Crystal  Space group  System  Theory  Remark  Highest Γ-point phonon frequency [1/cm]  experiment
barium oxide  P63/m  -  PBEsol  without LO-TO splitting  402  BaO (Fm-3m): highest zone-centre phonon = 146 cm⁻¹ (infrared TO mode)
Al2ZnCuY  I4mm  -  HSE12s  without LO-TO splitting  300  -
Zn2Ru  P4/mmm  -  r2SCAN  without LO-TO splitting  275  -
Ca2LiNTe  P4/mmm  -  PET-OMAD-S (machine-learned potential)  without LO-TO splitting  405  -
Sb3GaP4  P3m1  -  HSE06  without LO-TO splitting  433  -
wurtzite InAs  P63mc  +1.6% uniaxial strain along [0001]  PET-MAD-S 1.6+D3(BJ) (machine-learned potential)  without LO-TO splitting  212  InAs (P63mc): highest zone-centre phonon = 217.2 cm⁻¹ (nanostructure, 78 K, Raman scattering)
ordered YP0.25Sb0.75  Cmmm  -  PBEsol  without LO-TO splitting  234  -
ordered Mg0.5Zn0.5S  P3m1  -  PBEsol  without LO-TO splitting  364  -
Mg2Zn5S7  R3m  on the lattice of Mg2Cd5S7  PBEsol  without LO-TO splitting  333  -
K3In2Br5  I4/mmm  +1.12% shear strain between [110] and [001]  r2SCAN  without LO-TO splitting  137  -
Na6OS2  P-3m1  -  PBEsol  without LO-TO splitting  398  -
LaCo2B2  I4/mmm  -2% biaxial strain in the (001) plane  r2SCAN  without LO-TO splitting  630  -
NiV  P21/m  -  PBEsol  without LO-TO splitting  305  -
In2Pd  I4/mcm  -  SevenNet-0 (machine-learned potential)  without LO-TO splitting  165  -
K4ZnSb2  R-3m  +2% biaxial strain in the (10-10) plane  PBEsol  without LO-TO splitting  274  -
WTaS2Te2  P3m1  -  rVV10  without LO-TO splitting  354  -
Ba2H3Br  P-3m1  applied [11-20]–[1-100] shear of +3%  PBEsol  without LO-TO splitting  908  -
Ag2HgBr2I2  P1  -  PBEsol  without LO-TO splitting  147  -
GaNiTa  F-43m  -2% (001) biaxial strain  PET-OMat-S (machine-learned potential)  without LO-TO splitting  278  -
Mg2OS  Pmmn  pressurized to 4 GPa  PBEsol  without LO-TO splitting  634  -
LaIr2Al2B  P4/mmm  -  PBEsol  without LO-TO splitting  622  -
AlAgSeTe  I212121  -  r2SCAN  without LO-TO splitting  347  -
HfFe5  F-43m  +3.6% uniaxial strain along [110], other dimensions held  PET-OMat-S (machine-learned potential)  without LO-TO splitting  365  -
ZrZn2O4  Imma  -  PBEsol  without LO-TO splitting  655  -
AlLuLa2S6  R3  -  PBEsol  without LO-TO splitting  368  -
NbCoNiAl  F-43m  at 1.5 GPa  r2SCAN  without LO-TO splitting  314  -
Au2ZrSr  P4/mmm  in the unit cell of SrZrPd2  PBEsol  without LO-TO splitting  175  -
ordered PtI0.5Br1.5  P1  -2% (001) biaxial strain  PBEsol  without LO-TO splitting  245  -
PtAlO2  R-3m  -  PBEsol  without LO-TO splitting  778  -
TlAuYLi  F-43m  -  PET-OMat-S (machine-learned potential)  without LO-TO splitting  291  -
MnAl5  P-62m  -  r2SCAN  without LO-TO splitting  428  -
lanthanum nickel borocarbide  I4/mmm  in the unit cell of LaIr2B2C  r2SCAN  without LO-TO splitting  1126  -